DFT results

compound & space group & system & functional & remark & result & expt. \\
\hline
Zn-Cu compound Zn$_{2}$Cu & #129 & (001) plane strained biaxially by -2.4% & PBEsol & - & electronic DOS in a window of about ±0.2 eV centered on the Fermi energy 0.217 states/eV per atom & - \\
Sr2Mn3As2O2 & I-4m2 & - & PBEsol & - & electronic DOS in a window of about ±0.2 eV centered on the Fermi energy 0.506 states/eV per atom; DOS spin polarization near E$_{F}$ -27.07 %; largest single-site spin moment (m$_{max}$) 3.561 μ_B & Sr2Mn3As2O2 (I4/mmm): ordered moment 3.4 μB (for Mn in the Mn₂As₂ layers, at 4 K, by neutron diffraction) \\
Re$_{2}$MoS$_{4}$Se$_{2}$ & #187 & - & LDA (VWN) & - & electronic DOS in a window of about ±0.2 eV centered on the Fermi energy 0.644 states/eV per atom; largest single-site spin moment (m$_{max}$) 0.000 μ_B & - \\
Mg-La-Ga compound MgLaGa$_{2}$ & #123 & - & rev-vdW-DF2 & - & electronic DOS in a window of about ±0.2 eV centered on the Fermi energy 0.481 states/eV per atom & - \\
hcp elemental silver & - & - & BLYP & - & electronic DOS in a window of about ±0.2 eV centered on the Fermi energy 0.284 states/eV per atom; avg. Fermi velocity v$_{F}$ 14.08 10⁵ m/s & - \\
GeNb$_{3}$C$_{3}$Sn & #25 & - & HLE17 & - & electronic DOS in a window of about ±0.2 eV centered on the Fermi energy 0.531 states/eV per atom & - \\
Ga-Al compound Ga$_{3}$Al$_{5}$ & #65 & - & HISS+SOC & doubtful: it relaxed to a cell whose proportions differ from the given one's by over 8% & electronic DOS in a window of about ±0.2 eV centered on the Fermi energy 0.334 states/eV per atom & - \\
titanium vanadium aluminum carbide (TiV$_{4}$AlC$_{2}$) & #187 & - & PBEsol & - & electronic DOS in a window of about ±0.2 eV centered on the Fermi energy 0.920 states/eV per atom & - \\
tantalum platinum silicide (TaPtSi) & #186 & - & LDA & - & electronic DOS in a window of about ±0.2 eV centered on the Fermi energy 0.591 states/eV per atom & - \\
ScPd5S & P4/mmm & - & vdW-DF3-opt2 & doubtful: the average over energy may be far from the value at the Fermi level itself, and can even change the other way & electronic DOS in a window of about ±0.2 eV centered on the Fermi energy 0.484 states/eV per atom & - \\
VIr3 & Pm-3m & - & r2SCAN & - & electronic DOS in a window of about ±0.2 eV centered on the Fermi energy 0.469 states/eV per atom; avg. Fermi velocity v$_{F}$ 5.293 10⁵ m/s & - \\
Ni-Al-Pb compound NiAl$_{4}$Pb & #123 & - & LDA & - & electronic DOS in a window of about ±0.2 eV centered on the Fermi energy 0.384 states/eV per atom & - \\
V-Cu compound V$_{5}$Cu & #65 & - & r2SCAN & - & electronic DOS in a window of about ±0.2 eV centered on the Fermi energy 1.110 states/eV per atom; Drude ħω_p (rms average over x, y and z) 4.565 eV; ρ$_{0λ}$ averaged over transport directions 7.801 10⁻¹⁶ Ω m² & - \\
NbRhAl2 & P4/mmm & - & LDA & - & electronic DOS in a window of about ±0.2 eV centered on the Fermi energy 0.381 states/eV per atom & - \\
Mg6Pd2Al & P-3m1 & - & optB88-vdW & - & electronic DOS in a window of about ±0.2 eV centered on the Fermi energy 0.284 states/eV per atom & - \\
ZrMoSe$_{3}$Te & #156 & pressurized to 4 GPa & LDA & - & electronic DOS in a window of about ±0.2 eV centered on the Fermi energy 0.628 states/eV per atom & - \\